Simulation summary

formula  symmetry  system  method  remark  result  expt.
tetragonal InFeTaHf5  P4mm, #99  -  DFT (r2SCAN)  -  average volume per atom 20.1 Å³ per atom  -
NbSeI  F-43m  -  rev-vdW-DF2  -  average volume per atom 26.2 Å³ per atom  volume = 26.11 Å³/atom (diffraction)
rhombohedral Cu15Mn2Ce2  R-3m, #166  -  DFT (PBE)  -  ρ_calc 8.19 g/cc; energy above the convex hull of competing phases 50 meV/atom; cohesive energy 3.69 eV per atom; D(E_F) 1.24 per eV per atom  -
hexagonal GeSb4Te7  P-3m1  -  hybrid DFT (HSE06)  -  calculated direct band gap 0.27 eV  -
monoclinic OsBi2LiO6  P21/c, #14  -  DFT (r2SCAN)  -  calculated direct band gap 1.03 eV  -
tetragonal TiEuNaO4  P4/nmm, #129  -  DFT (r2SCAN)  -  maximum on-site magnetic moment 5.95 μ_B; magnetization 0.79 T  -
Ra2SrMoO6  R-3  -  hybrid DFT (HSE06)  -  formation enthalpy -2.58 eV per atom  -
PbBiFeSe4  Imm2  -  DFT (r2SCAN)  -  calculated energy gap 0.78 eV  -
rhombohedral Mg3Lu  R-3m, #166  -  DFT (r2SCAN)  -  ρ_calc 4.26 g/cc; energy above the convex hull of competing phases 19 meV/atom; cohesive energy 2.39 eV per atom; D(E_F) 0.77 per eV per atom  -
monoclinic V2MnO5  C2/c, #15  -  r2SCAN+U  -  transport spin polarization for the optimal current direction 0.0 %; largest altermagnetic splitting between spin-up and spin-down bands 0.00 eV; avg. altermagnetic splitting ΔE_avg 0.000 eV; stabilization energy of the best altermagnetic state over the best non-altermagnetic state -46.9 meV per magnetic atom  -
tetragonal Fe2RbCl2F5  I4/mmm, #139  -  r2SCAN+rVV10  -  ρ_calc 3.51 g/cc; energy above the convex hull of competing phases 67 meV/atom; cohesive energy 4.10 eV per atom  -
ilmenite-type zinc metasilicate  R-3, #148  -  DFT (PBE)  -  average volume per atom 9.3 Å³ per atom  ZnSiO3 (C2/c): volume = 11.05 Å³/atom (diffraction)
orthorhombic V2Cs2Br5F  Amm2, #38  -  r2SCAN+U  -  net magnetization 0.00 μB/atom  -
cubic Ir4Cu3CaO12  Im-3, #204  -  DFT (r2SCAN)  the magnetic order is undecided  maximum on-site magnetic moment 0.42 μ_B; magnetization 0.05 T; absolute DOS spin polarization at E_F 74 %; magnetic energy difference ΔE = E_other − E_FM (lowest-energy other order) -2 meV per magnetic atom  -
orthorhombic Pt2Pd7RuMn2  Cmmm, #65  -  DFT (r2SCAN)  -  calculated energy gap 0.00 eV  -
FeCrO4  I41md  -  r2SCAN+U  -  ρ_calc 4.92 g/cc; D(E_F) 0.214 per eV per atom  -
cubic molybdenum trifluoride  Fd-3m, #227  -  r2SCAN+U  -  formation enthalpy -2.77 eV per atom  -
tetragonal Cd2CsTe3  P42/mmc, #131  -  r2SCAN+rVV10  -  average volume per atom 38.2 Å³ per atom  -
orthorhombic FeCu2TlS3  Pma2, #28  -  DFT (r2SCAN)  -  energy above the convex hull of competing phases 47 meV/atom  -
orthorhombic Sn2MgF6  Pnnm, #58  -  DFT (r2SCAN)  -  net magnetization 0.00 μB/atom  -
rhombohedral Si2O3ClF  R3m, #160  -  r2SCAN+rVV10  -  calculated energy gap 6.29 eV  -
Tl2CuNbSe4  Fddd  -  r2SCAN+rVV10  -  ρ_calc 6.61 g/cc; cohesive energy 3.92 eV per atom  -
CaAl2Si2-type Mg2BaAs2  -  -  G0W0 with spin-orbit coupling  -  calculated energy gap 1.98 eV  -
Ca5Se4I2  R3m  -  r2SCAN+rVV10  -  net magnetization 0.00 μB/atom  -
Ac2BiO3Br3  P21/m  -  DFT (r2SCAN)  -  average volume per atom 23.0 Å³ per atom  -
CaB2S4  I-4  -  r2SCAN+rVV10  -  average volume per atom 17.6 Å³ per atom  -
MnFe2Co  F-43m  -  DFT (r2SCAN)  -  average volume per atom 12.0 Å³ per atom  -
Sr4MnO5  Pmmm  -  DFT (r2SCAN)  -  average volume per atom 15.7 Å³ per atom  -
libethenite-type cobalt hydroxyphosphate  -  -  r2SCAN+U  -  maximum on-site magnetic moment 2.60 μ_B; magnetization 0.00 T; magnetic energy difference ΔE = E_other − E_FM (lowest-energy other order) -14 meV per magnetic atom  -
post-perovskite calcium iridate  -  nonmagnetic calculation  DFT (r2SCAN)  -  average volume per atom 11.3 Å³ per atom  CaIrO3 (Cmcm): volume = 11.31 Å³/atom (293 K, diffraction)
cubic GdNa3O3  Pm-3m, #221  -  DFT (r2SCAN)  the magnetic order is undecided  net magnetization 1.00 μB/atom  -
hexagonal GdRbF4  P-6, #174  -  DFT (PBE)  -  average volume per atom 15.8 Å³ per atom  -